Simulation summary

## S2 Zr1, two-dimensional crystal, in-plane εxx = εyy = -1%
SevenNet-0+D3(BJ) (machine-learned potential) results
remark: without LO-TO splitting
ω_max(Γ): 322 cm-1

## fcc Ti, ε_biax = +1.5% in the (110) plane
EAM (force field) results
average volume per atom: 18.2 Å3/atom
expt.: unstrained Ti (P63/mmc): volume 17.64 Å³/atom (diffraction)

## As4 La1 Mg4 Rb1 in P2/m, No. 10
LAK results
effective mass of electrons: 0.48 m_e

## Ag1 Co5 Cu2 in Pm, No. 6, ε_biax = +1.6% in the (100) plane
DFT (PBE) results
N(E) within ~0.2 eV of EF: 1.048 states/eV per atom
DOS spin polarization near EF: -72.61 %
maximum local spin moment: 1.734 Bohr magnetons
strain energy per atom: 4.755 meV atom⁻¹
average of the two in-plane principal stresses (tension taken as positive): 3.858 GPa

## rocksalt CoO
DFT-LDA results
remark: not the ground state
theoretical VBM–CBM gap: 0.00 eV

## Cd1 Ge2 S5 Si1 in Cm, No. 8
PET-OMat-S (machine-learned potential) results
lowest Γ-point phonon frequency excluding acoustic modes (imaginary reported as negative): -291.2 cm-1

## TiNbC2 in P4/mmm, +4.5% biaxial strain in the (001) plane, other dimensions held
optB88-vdW results
N(E) within ~0.2 eV of EF: 0.362 states/eV per atom
⟨vF⟩: 5.940 10⁵ m/s

## Se8 Sn1 Ti2 V1 in P-3m1, No. 164, ε_biax = -2.4% in the (0001) plane
DFT-LDA results
theoretical VBM–CBM gap: 0.00 eV

## LiBiZr2Se6 in Pmm2, at 1.5 GPa
DFT (PBEsol) results
length of lattice vector a: 5.094 Å
b-axis length: 10.25 Å
cell parameter along the c axis: 5.263 Å
ρ: 5.271 g/cc
mean nearest-neighbor separation: 2.570 Å
smallest first-neighbour distance of bismuth: 2.783 Å

## Co1 Ni1 O3 in R-3, No. 148
DFT (PBEsol) results
N(E) within ~0.2 eV of EF: 0.435 states/eV per atom
DOS spin polarization near EF: 79.16 %
maximum local spin moment: 0.754 Bohr magnetons

## Sr3MgNb2O9 in P-3m1, -0.5% uniaxial strain along [11-20]
SCAN results
remark: doubtful: it includes the strain energy of another functional's geometry
strain energy per atom: -0.116 meV atom⁻¹

## Hf1 S6 Zr2 in P-3m1, No. 164
MACE-MPA-0 (machine-learned potential) results
lowest Γ-point phonon frequency excluding acoustic modes (imaginary reported as negative): 42.32 cm-1

## rock-salt HfN in Fm-3m, -2% uniaxial strain along [001]
SevenNet-0 (machine-learned potential) results
average volume per atom: 11.6 Å3/atom
expt.: unstrained HfN (Fm-3m): volume 11.53 Å³/atom (diffraction)

## ordered PbZr0.5Ti0.5O3 in Amm2, No. 38, +2% axial strain in the [100] direction
DFT (PBE) results
theoretical minimum direct band gap: 2.196 eV

## Ga1 Gd1 Mg1 in P-62m, No. 189
PBEsol+U results
remark: doubtful
N(E) within ~0.2 eV of EF: 0.296 states/eV per atom
DOS spin polarization near EF: 20.12 %

## Mn1 N2 Sn1 in P3m1, No. 156
WC results
N(E) within ~0.2 eV of EF: 0.428 states/eV per atom
⟨vF⟩: 3.285 10⁵ m/s
DOS spin polarization near EF: -19.23 %
maximum local spin moment: 2.155 Bohr magnetons

## In1 N3 P2 in Cm, No. 8
DFT (PBE) results
B0: 99 GPa

## Al2 O3 in R3m, No. 160, +2.4% axial strain along [0001] at fixed cross-section
DFT (PBEsol) results
lowest Γ-point phonon frequency excluding acoustic modes (imaginary reported as negative): 218.8 cm-1

## CuPt-ordered GaAs0.5Sb0.5 in R3m, No. 160, lattice fixed to that of Al2AsSb
DFT (PBEsol) results
remark: without LO-TO splitting
ω_max(Γ): 244 cm-1

## HfZrO4 in R-3m
DFT (PBEsol) results
theoretical VBM–CBM gap: 3.37 eV

## cubic perovskite CsSnI3
PBEsol0 results
theoretical minimum direct band gap: 1.322 eV

## WMoS4, sheet
r2SCAN meta-GGA results
hole effective mass (harmonic mean over directions): 2.419 m_e

## Bi2 Fe1 O6 Ru1 in R3, No. 146
DFT (PBE) results
heat of formation: -1.03 eV/atom

## Na1 P1 Sn1 in P63mc, No. 186
DFT (PBE) results
theoretical VBM–CBM gap: 0.57 eV
expt.: band gap 0.95 eV (powder, diffuse reflectance)

## Li2CdPd in Fm-3m
r2SCAN meta-GGA results
N(E) within ~0.2 eV of EF: 0.309 states/eV per atom

## Co3 Gd1 Ge2 in P-62m, No. 189
PBE+U results
maximum local spin moment: 6.910 Bohr magnetons

## Hf2 Nb1 Sc1 in Pmm2, No. 25
DFT (PBEsol) results
remark: doubtful: it includes the strain energy of another functional's geometry
heat of formation: 0.11 eV/atom

## Na2CO3 in P63/mmc
r2SCAN meta-GGA results
remark: doubtful
hole effective mass (harmonic mean over directions): 2.108 m_e

## As1 B2 N1 in P-4m2, No. 115, ε_biax = -0.5% in the (110) plane
GFN1-xTB (tight binding) results
theoretical VBM–CBM gap: 2.01 eV

## Co2 Fe2 Ni3 Pt1 in Pmm2, No. 25, -2.4% axial strain along [100] at fixed cross-section
DFT (PBE) results
N(E) within ~0.2 eV of EF: 0.742 states/eV per atom
DOS spin polarization near EF: -56.68 %
maximum local spin moment: 2.938 Bohr magnetons
strain energy per atom: 6.196 meV atom⁻¹
uniaxial tensile stress (negative in compression): -6.959 GPa

## Au2 Cd1 S4 Sn1 in I-42m, No. 121
PET-OMat-S+D3(BJ) (machine-learned potential) results
remark: without LO-TO splitting
ω_max(Γ): 309 cm-1

## wurtzite ZnSe, ε_biax = +1.2% in the (10-10) plane
Stillinger-Weber (force field) results
average volume per atom: 23.1 Å3/atom
expt.: unstrained ZnSe (P63mc): volume 22.39 Å³/atom (diffraction)